Simulation summary

1. sulfur dioxide (SO₂) in P2₁2₁2₁, orthorhombic, P = 4 GPa: r²SCAN+D3(BJ)-ATM atomic volume 13.9 Å3/atom [expt.: SO2 (Aea2) at ambient pressure: volume = 18.45 Å³/atom (143 K, diffraction)]
2. wolframite-type magnesium molybdate, P = 6 GPa: r²SCAN atomic volume 10.5 Å3/atom [expt.: MgMoO4 (C2/m) at ambient pressure: volume = 13.23 Å³/atom (293 K, diffraction)]
3. CsCl-type NiMn, [110] axis strained uniaxially by +0.8%: r²SCAN-L atomic volume 12.4 Å3/atom [expt.: unstrained NiMn (Pm-3m): volume = 13.23 Å³/atom (diffraction)]
4. CaTiF6 in Fm-3m, -1% uniaxial strain along [110]: r²SCAN atomic volume 17.5 Å3/atom [expt.: unstrained CaTiF6 (R-3m): volume = 16.99 Å³/atom (diffraction)]
5. CoIrSi4 in R-3m: PBEsol atomic volume 13.8 Å3/atom
6. fluorine (F) in R3̄m, rhombohedral: r²SCAN+D3(BJ) (remark: doubtful: two programs disagree under rVV10) atomic volume 14.4 Å3/atom
7. ZnTaPt₂ in Pmm2, orthorhombic: PET-OMAD-S (machine-learned potential) atomic volume 15.2 Å3/atom
8. WCu₄ in I4/m, tetragonal: HISS atomic volume 12.5 Å3/atom
9. TaNb₂Si₃C₆ in P3m1, trigonal: PET-MAD-S 1.6 (machine-learned potential) atomic volume 12.2 Å3/atom
10. sodium hexafluoroarsenate (NaAsF₆) in R3̄, rhombohedral: LDA atomic volume 12.1 Å3/atom
11. MgHg₂SSe₂ in P3m1, trigonal: PET-OMat-S (machine-learned potential) atomic volume 22.5 Å3/atom
12. barium metatantalate (BaTa₂O₆) in Pbam, orthorhombic: PBEsol atomic volume 13.7 Å3/atom